DFT results

Within r2SCAN+rVV10, InOCl (Pmmn) is found to have a volume of 19.3 Å³ per atom.

Within rSCAN, tetragonal ScTi2PtN (I4/mcm) is found to have a volume of 14.5 Å³ per atom.

Within rev-vdW-DF2, rhombohedral NaLaIn2Cl6 (R3) is found to have a volume of 30.7 Å³ per atom.

Heusler HfPd2Sn was studied in PET-OMat-S (machine-learned potential), where its volume equals 18.0 Å³ per atom.

Within DFT (r2SCAN), orthorhombic Na2LiTlI4 (Cmmm) (+1% (010) biaxial strain) is found to have a volume of 35.1 Å³ per atom.

rhombohedral Al2HfN2 (R-3m) was studied in BEEF-vdW, where its volume equals 11.5 Å³ per atom.

trigonal HgZn2Te3 (P3m1) was studied in Stillinger-Weber (force field), where its volume equals 30.0 Å³ per atom.

Within SG4, rhombohedral InGa4P5 (R3m) (-1% [0001] uniaxial strain) is found to have a volume of 20.9 Å³ per atom.

Within hybrid DFT (HSE06), orthorhombic CoO (Cmc21) (remark: doubtful: it relaxed to a cell whose proportions differ from the given one's by over 8%) is found to have a volume of 11.9 Å³ per atom. In experiments on CoO (Fm-3m), the volume is 9.71 Å³/atom (diffraction).

tetragonal ScPt2Ga (P4/mmm) was studied in rev-vdW-DF2, where its volume equals 16.4 Å³ per atom.

Within DFT (r2SCAN), trigonal Cs3H2I (P-3m1) is found to have a volume of 40.7 Å³ per atom.

Within rVV10, monoclinic InGaSSe (Pm) is found to have a volume of 26.5 Å³ per atom.

Within PET-OMat-S (machine-learned potential), hexagonal GdCuO2 (P63/mmc) (1.5 GPa) is found to have a volume of 16.1 Å³ per atom.

tetragonal Nb4C3 (I4/mmm) was studied in MACE-MPA-0 (machine-learned potential), where its volume equals 12.6 Å³ per atom.

Rb3LuBr6 (R-3) was studied in DFT-PBEsol, where its volume equals 39.2 Å³ per atom.

orthorhombic Bi2OS2 (Cmc21) was studied in DFT (LDA), where its volume equals 21.1 Å³ per atom.

Within DFT (r2SCAN), tetragonal LaBiO2Se (I4mm) is found to have a volume of 19.6 Å³ per atom.

tetragonal Lu2SiO5 (I41/amd) was studied in DFT (r2SCAN), where its volume equals 13.9 Å³ per atom. When Lu2SiO5 (C2/c) is measured, the volume is 12.84 Å³/atom (293 K, diffraction).

tetragonal B2NAs (P-4m2) (+1.6% [001] uniaxial strain) was studied in DFT-PBEsol, where its volume equals 9.5 Å³ per atom.

rhombohedral In3GaAlAs5 (R3m) was studied in DFT (LDA), where its volume equals 25.4 Å³ per atom.

Within PET-MAD-S 1.6 (machine-learned potential), tetragonal Sr2PdH4 (I4/mmm) is found to have a volume of 14.8 Å³ per atom.

monoclinic AuIn (P21/m) was studied in PET-MAD-S 1.6 (machine-learned potential), where its volume equals 20.9 Å³ per atom.

Within optB88-vdW, Ir2Ag (I4/mmm) is found to have a volume of 15.7 Å³ per atom.

rhombohedral Cd4HgSeTe4 (R3m) was studied in r2SCAN+rVV10, where its volume equals 33.3 Å³ per atom.

Within DFT (r2SCAN), tetragonal Nb7Au (P4/mmm) is found to have a volume of 17.9 Å³ per atom.

VPd5Zn (P4/mmm) was studied in SG4, where its volume equals 14.9 Å³ per atom.

orthorhombic LaGaOS2 (Pbcm) was studied in MACE-MPA-0 (machine-learned potential), where its volume equals 18.8 Å³ per atom.

Within DFT-PBEsol, cubic Rb2TiF6 (Fm-3m) is found to have a volume of 17.5 Å³ per atom.

tetragonal Cs5AgCl4 (I4/mmm) (-0.8% [001] uniaxial strain) was studied in r2SCAN+SOC, where its volume equals 44.5 Å³ per atom.

FePt2 (C2/m) was studied in HSEsol, where its volume equals 14.1 Å³ per atom.

monoclinic K2CdSnS4 (C2) (+0.8% [010] uniaxial strain) was studied in AM05, where its volume equals 29.3 Å³ per atom.

β-cristobalite-type GeO2 (I-42d) was studied in DFT-PBEsol, where its volume equals 16.1 Å³ per atom. When GeO2 (P42/mnm) is measured, the volume is 9.21 Å³/atom (diffraction).